Computed values

In experiments on unstrained CaTiO3 (Pnma), the band gap is 3.6 eV (approximate). Within r²SCAN0, perovskite calcium titanate (space group Pnma, no. 62) (+0.5% uniaxial strain along [001]) is found to have a calculated bandgap of 4.94 eV. In experiments on CrSi2 (P6222) at ambient pressure, the band gap is 0.36 eV (single crystal, indirect, optical). chromium disilicide (space group P6422, no. 181) (at 4.5 GPa) was studied in TPSS, where its calculated bandgap equals 0.45 eV. As measured, unstrained BN (P-6m2) has an optical gap of 6.04 eV (deep-UV cryogenic micro-photoluminescence of the exciton). boron nitride (space group P-6m2, no. 187) (+3% biaxial strain in the (0001) plane, other dimensions held) was studied in GW (G0W0 from PBE), where its calculated bandgap equals 5.55 eV. Within PBE, Au2PTe3I2 (space group Pm, no. 6) (+2% biaxial strain in the (001) plane) is found to have a calculated bandgap of 0.00 eV. In the lab, HfSiO4 (amorphous) shows a band gap of 6.0 eV. hafnium silicate (space group Cmmm, no. 65) was studied in GW (G0W0 from PBE), where its calculated bandgap equals 3.77 eV. Within SCAN, a two-dimensional crystal of PdPtAsI (+1% biaxial strain in its plane) is found to have a calculated bandgap of 0.00 eV. Within HSE06@PBE, Sn3GeO8 (space group C2/m, no. 12) (+3% biaxial strain in the (001) plane) is found to have a calculated bandgap of 2.26 eV. Within r2SCAN, CdHg2Zn2S5 (space group Imm2, no. 44) (-0.75% biaxial strain in the (010) plane) is found to have a calculated bandgap of 0.99 eV. A two-dimensional crystal of BiAsS3 (on the lattice of BiSbS3) was studied in HSE06@PBE, where its calculated bandgap equals 1.57 eV. LiFeSnO4 (space group I-4m2) was studied in PBE+U, where its calculated bandgap equals 2.26 eV. Within PBE, W2Ag (space group Fmmm) (+1.5% uniaxial strain along [100]) is found to have a calculated bandgap of 0.00 eV. Within HSE06@PBE, NaLaZr2O6 (space group Pmma, no. 51) (Pmma order with 33% unlike pairs) is found to have a calculated bandgap of 5.58 eV. ScInN2 (space group Cm, no. 8) was studied in PW91, where its calculated bandgap equals 1.50 eV. Within r2SCAN, Sc3InN4 (space group Pm-3m, no. 221) (at 20 GPa) is found to have a calculated bandgap of 0.58 eV. Within SCAN, AlGaAs2 (space group Cm, no. 8) (Cm order with 44% unlike pairs) is found to have a calculated bandgap of 1.22 eV. Within revPBE, TiVCSn (space group P3m1, no. 156) is found to have a calculated bandgap of 0.00 eV.